Calculated properties

Zn2AuHf (Immm, orthorhombic); PBEsol; near-Fermi-level density of states (DOS, window half-width ≈ 0.4 eV) 0.476 states/eV per atom; highest Gamma-point phonon wavenumber of the calculated cell 204.6 cm^-1
CdCu2SiSe4 (Pmn21, orthorhombic), uniaxial strain ∥ [100]: -1%; PBEsol (remark: without LO-TO splitting); highest optical phonon frequency at Γ 407 cm^-1
Na3SbSe4 (I-42m, tetragonal); r2SCAN; lowest optical-branch frequency at the BZ center (negative for an imaginary mode) 35.64 cm^-1
PbS (R3m); PBEsol; volume 30.6 A^3/atom; vs lab value: PbS (Fm-3m): volume 26.15 Å³/atom (diffraction)
half-Heusler TaCoSn (F-43m); DD-RSH-CAM; calculated lowest direct band-gap energy E_dir 1.339 eV
BiMgSbF12 (P1, triclinic); LDA; volume 12.1 A^3/atom
In4GeO8 (C2/m, monoclinic); r2SCANh; calculated bandgap 2.52 eV
NbWMo2Si8 (P4/mmm); HISS; lowest optical-branch frequency at the BZ center (negative for an imaginary mode) 109.8 cm^-1